Relaxed structures from a DFT study of interstitial K in Sb2S3 (Pnma)

They can include metastable forms and reference structures, such as a clean host or a free molecule. Learned potentials proposed many of the starting structures, and made any amorphous part.

A periodic cell (KS36Sb24, atomic moments summing to 0.5 μB), relaxed in r2SCAN+rVV10:
61
Lattice="0 0 -11.2231 0 -11.4668 0 -11.522 0 0" pbc="T T T"
Sb -9.493 -6.898 -10.594
Sb -1.832 -6.855 -10.63
Sb -5.712 -6.896 -10.532
S -9.639 -1.506 -10.151
S -5.846 -1.491 -10.201
S -1.981 -1.416 -10.057
S -9.579 -9.139 -9.564
S -1.921 -9.095 -9.646
S -5.694 -9.15 -9.525
Sb -3.922 -2.619 -8.961
Sb -7.739 -2.621 -8.904
Sb -0.028 -2.62 -8.882
S -7.65 -6.277 -8.801
S -11.473 -6.154 -8.842
S -3.863 -6.011 -8.828
S -7.703 -0.592 -7.369
Sb -11.316 -8.047 -7.256
S -11.459 -0.661 -7.341
S -4.055 -0.713 -7.344
Sb -7.67 -8.295 -7.233
K -2.078 -10.163 -6.929
Sb -3.931 -7.563 -6.916
S -9.6 -3.503 -6.588
S -5.821 -3.559 -6.484
S -1.964 -3.616 -6.541
S -9.479 -7.116 -5.956
S -1.505 -7.089 -5.768
S -6.111 -7.034 -5.811
Sb -9.622 -1.225 -5.643
Sb -5.846 -1.226 -5.627
Sb -1.944 -1.486 -5.358
Sb -3.904 -4.681 -4.807
Sb -0.05 -4.706 -4.763
Sb -7.721 -4.569 -4.78
S -11.512 -10.114 -4.56
S -7.693 -10.068 -4.613
S -3.87 -9.993 -4.527
S -3.848 -2.361 -3.795
S -0.043 -2.334 -3.818
S -7.748 -2.321 -3.75
Sb -9.602 -9.01 -3.334
Sb -5.806 -8.959 -3.277
Sb -1.899 -8.964 -3.264
S -9.67 -5.286 -2.986
S -1.935 -5.251 -3.024
S -5.778 -5.24 -3.023
S -9.578 -10.973 -1.765
S -5.772 -10.973 -1.778
S -1.895 -10.996 -1.771
Sb -9.607 -3.226 -1.558
Sb -5.798 -3.165 -1.569
Sb -1.928 -3.177 -1.564
S -11.509 -8.028 -1.059
S -7.663 -8.048 -1.053
S -3.823 -8.04 -1.099
S -7.682 -4.299 -0.293
S -3.849 -4.254 -0.321
S -0.036 -4.275 -0.263
Sb -11.5 -10.305 -0.039
Sb -7.619 -10.297 -0.004
Sb -3.81 -10.274 -0.02
